## Li4SSe in No. 123
HSE06 hybrid DFT results
theoretical maximum bandgap in the neighbourhood of the Fermi energy: 3.852 eV
theoretical highest occupied to lowest unoccupied eigenvalue gap: 3.852 eV

## Ba2CaB2S6 in C2/m
r2SCAN meta-GGA results
theoretical maximum bandgap in the neighbourhood of the Fermi energy: 2.549 eV
theoretical highest occupied to lowest unoccupied eigenvalue gap: 2.549 eV

## WSTe, I substituting for S in a sheet, 1 in 12
HSE06 hybrid DFT results
theoretical maximum bandgap in the neighbourhood of the Fermi energy: 1.377 eV
theoretical highest occupied to lowest unoccupied eigenvalue gap: 0.000 eV

## Cs3PtH5 in No. 127, Rb-for-Cs substitution (14-fold site), 1/12 substitution
HSE06 hybrid DFT results
theoretical maximum bandgap in the neighbourhood of the Fermi energy: 3.136 eV
theoretical highest occupied to lowest unoccupied eigenvalue gap: 3.136 eV

## Ba3SrNb2O9 in No. 164, Mg-for-Nb substitution, 1/4 substitution
TASK results
theoretical maximum bandgap in the neighbourhood of the Fermi energy: 2.429 eV
theoretical highest occupied to lowest unoccupied eigenvalue gap: 0.698 eV

## Hf2ZrTiO8 in No. 6, neutral Hf monovacancy (site 1 of 2), cell size N_atoms = 24
HSEsol results
theoretical maximum bandgap in the neighbourhood of the Fermi energy: 1.317 eV
theoretical highest occupied to lowest unoccupied eigenvalue gap: 0.000 eV
total spin moment per cell: 4 μB
highest spin magnetic moment among all atomic sites: 0.808 μB

## Hf2SnSSe5 in No. 156, neutral antisite Se on the Sn sublattice, cell size N_atoms = 36
HSE06+D3(BJ) results
theoretical maximum bandgap in the neighbourhood of the Fermi energy: 1.146 eV
theoretical highest occupied to lowest unoccupied eigenvalue gap: 1.146 eV

## Cd3Hg3S4Se2 in No. 156
M06-SX results
theoretical maximum bandgap in the neighbourhood of the Fermi energy: 0.812 eV
theoretical highest occupied to lowest unoccupied eigenvalue gap: 0.812 eV

## SiC2N4 in Pn-3m, Ru substituting for Si, 1 in 8
DD-RSH-CAM results
remark: doubtful
theoretical maximum bandgap in the neighbourhood of the Fermi energy: 4.761 eV

## MnNiF6 in No. 148, neutral antisite Mn on the Ni sublattice, cell size N_atoms = 32
LDA+U results
theoretical maximum bandgap in the neighbourhood of the Fermi energy: 0.892 eV
theoretical highest occupied to lowest unoccupied eigenvalue gap: 0.454 eV

## RbKS in No. 62, As-for-S substitution, 1/8 substitution
WC results
remark: doubtful
theoretical maximum bandgap in the neighbourhood of the Fermi energy: 1.394 eV

## SnN2 in No. 205, neutral N monovacancy, cell size N_atoms = 24
CAM-B3LYP results
remark: doubtful: a missing or small moment may come from starting with too little spin, or none
theoretical maximum bandgap in the neighbourhood of the Fermi energy: 0.879 eV
theoretical highest occupied to lowest unoccupied eigenvalue gap: 0.000 eV
total spin moment per cell: 0.000 μB
highest spin magnetic moment among all atomic sites: 0.000 μB

## 2H-SiC in No. 186, Pb-for-Si substitution, Pb doping level: 6.25%
GFN1-xTB (tight binding) results
theoretical maximum bandgap in the neighbourhood of the Fermi energy: 2.783 eV
theoretical highest occupied to lowest unoccupied eigenvalue gap: 2.783 eV
measured: undoped SiC (2H, P63mc): band gap = 3.2 eV

## Ba2SrPbSe4 in No. 10, neutral antisite Pb on the Se sublattice (next to 3 Ba, 2 Pb and 1 Sr), cell size N_atoms = 32
DD-r2SCANH results
theoretical maximum bandgap in the neighbourhood of the Fermi energy: 1.015 eV
theoretical highest occupied to lowest unoccupied eigenvalue gap: 1.015 eV
total spin moment per cell: 2 μB
highest spin magnetic moment among all atomic sites: 0.517 μB

## Zn3SSe2 in No. 8
DFT (PBEsol) results
theoretical maximum bandgap in the neighbourhood of the Fermi energy: 1.422 eV
theoretical highest occupied to lowest unoccupied eigenvalue gap: 1.422 eV

## Rb4Cl3Br in No. 139, K-for-Rb substitution (next to 2 Br and 4 Cl), 1/16 substitution
DFT (PBEsol) results
theoretical maximum bandgap in the neighbourhood of the Fermi energy: 4.623 eV
theoretical highest occupied to lowest unoccupied eigenvalue gap: 4.623 eV

## BaGe2P2 in No. 105
HSEsol results
theoretical maximum bandgap in the neighbourhood of the Fermi energy: 1.143 eV
theoretical highest occupied to lowest unoccupied eigenvalue gap: 1.143 eV

## ThOI2 in No. 160
HSE06+D3(BJ) results
theoretical maximum bandgap in the neighbourhood of the Fermi energy: 2.300 eV
theoretical highest occupied to lowest unoccupied eigenvalue gap: 2.300 eV

## Ga4SeS3 in C2/m, In substituting for Ga (site 4 of 4), 1 in 24
r2SCAN+D3(BJ) results
theoretical maximum bandgap in the neighbourhood of the Fermi energy: 1.837 eV
theoretical highest occupied to lowest unoccupied eigenvalue gap: 1.837 eV

## InGa3N4 in Pmm2, C substituting for N (next to 2 Ga and 2 In), 1 in 16
HSE06 hybrid DFT results
theoretical maximum bandgap in the neighbourhood of the Fermi energy: 1.257 eV
theoretical highest occupied to lowest unoccupied eigenvalue gap: 1.257 eV
total spin moment per cell: 1 μB
highest spin magnetic moment among all atomic sites: 0.430 μB
measured: In0.25Ga0.75N (alloy, wurtzite, P63mc): band gap = 2.71 eV (film, spectroscopic ellipsometry)

## Tl2GeF6 in No. 225, O-for-F substitution, 1/24 substitution
HSE06 hybrid DFT results
remark: doubtful: the cell's symmetry or starting geometry may have kept it from a lower structure
theoretical maximum bandgap in the neighbourhood of the Fermi energy: 3.726 eV
theoretical highest occupied to lowest unoccupied eigenvalue gap: 1.467 eV

## ZrPd2O6 in No. 162
HSE06 hybrid DFT results
theoretical maximum bandgap in the neighbourhood of the Fermi energy: 2.892 eV
theoretical highest occupied to lowest unoccupied eigenvalue gap: 2.892 eV

## Bi4Ta2O11 in No. 2
DFT-LDA results
theoretical maximum bandgap in the neighbourhood of the Fermi energy: 2.816 eV
theoretical highest occupied to lowest unoccupied eigenvalue gap: 2.816 eV

## In5Al2Sb7 in No. 1
HSE06 hybrid DFT results
theoretical maximum bandgap in the neighbourhood of the Fermi energy: 0.881 eV
theoretical highest occupied to lowest unoccupied eigenvalue gap: 0.881 eV